Simulation summary

ordered Cd0.5Zn0.5O in P63/mmc by PBEsol+U → volume 15.1 Å3/atom
TaWB2 in C2 by PET-OMat-S (machine-learned potential) → maximum phonon frequency at Γ (simulation cell) 655.1 cm-1
CuAl2Se3Br in Cm, with the lattice vectors of CuAl2Se3I by DFT (r2SCAN) → computed VBM–CBM gap 1.51 eV
MgZnSiO4 in Cmc21 by DFT (PBEsol) → formation energy per atom -2.30 eV per atom
RbScCdF6 in P312 by r2SCAN+SOC (remark: doubtful) → m_h* (harmonic average over directions) 7.430 m_0
TlSbCl6 in C2/m by DFT (r2SCAN) → Debye temperature (elastic) 102.1 K
Sr2Ca2MgCdAs2Sb2 in Cm by MS1 → volume 30.0 Å3/atom
Sn5Si3 in Amm2 by DFT-LDA → volume 27.4 Å3/atom
TiRuRhSn in F-43m by DFT (r2SCAN) → mass per unit volume 9.928 g/cm³, mean nearest-neighbour (NN) spacing 2.720 Å, length of lattice vector a 6.282 Å, average distance from the Sn site to its 8 nearest neighbors 2.720 Å
potassium hexafluorotantalate (KTaF6) in R-3 by hybrid DFT (HSE06) → formation energy per atom -3.40 eV per atom
Zr4AgGa in I422, uniaxial strain ε = -1.6% along [100] by MACE-MPA-0 (machine-learned potential) → lowest zone-centre optic mode frequency (negative when imaginary) 52.71 cm-1
LiZrBi in P4/nmm by DFT (r2SCAN) → stiffness matrix element C33 69.29 GPa, stiffness matrix element C44 6.68 GPa, Hill-averaged Poisson ratio 0.348, aggregate compressional wave velocity V_P 2.756 km/s, isotropic aggregate V_S 1.330 km/s, Debye temperature (elastic) 152.2 K
ZrTiAu in I4mm by EAM (force field) (remark: doubtful: it relaxed to a cell whose proportions differ from the given one's by over 8%) → lowest zone-centre optic mode frequency (negative when imaginary) 84.62 cm-1
BN in F-43m, +2.4% uniaxial strain along [001], other dimensions held by DFT (PBEsol) → energy difference ΔE with respect to the unstrained lattice 7.551 meV atom⁻¹, uniaxial stress (tension positive) 18.60 GPa
MgHfF6 in Fm-3m by DFT (PBEsol) → incompressibility 79 GPa
In3Al3As5Sb in Cm by hybrid DFT (HSE06) (remark: doubtful: it includes the strain energy of another functional's geometry) → formation energy per atom -0.43 eV per atom
nitrogen (N) in C2/c, uniaxial strain ε = +1% along [001] by HSE06+D3(BJ) → computed minimum direct energy gap 9.687 eV [measured: N2 (Pa-3): optical gap = 8.5 eV (film, 6 K, VUV absorption)]
Cr2SiMoC4 in P3m1, with the lattice vectors of Ti2SiMoC4 by hybrid DFT (HSE06) → net magnetization 0.74 Bohr magnetons per atom
L12 Ni3Fe in Pm-3m, uniaxial strain ε = -1% along [110] by DFT (PBEsol) → lowest zone-centre optic mode frequency (negative when imaginary) 208.8 cm-1
Ni3In2Ge in P6/mmm, with the lattice vectors of Ni3In2Sn by hybrid DFT (HSE06) → computed VBM–CBM gap 0.00 eV
WMo2O8 in P-3m1, +3% (0001) biaxial strain by rVV10 → volume 15.2 Å3/atom
2H-tungsten disulfide, uniaxial strain ε = +1.5% along [11-20] by PET-OMat-S+D3(BJ) (machine-learned potential) → volume 17.8 Å3/atom [measured: unstrained WS2 (P63/mmc): volume = 17.68 Å³/atom (diffraction)]
TiSnPtSe6 in P312 by r2SCAN+rVV10 → formation energy per atom -0.66 eV per atom
PbSiAs2 in I-42d by PET-OMAD-S (machine-learned potential) → lowest zone-centre optic mode frequency (negative when imaginary) 22.58 cm-1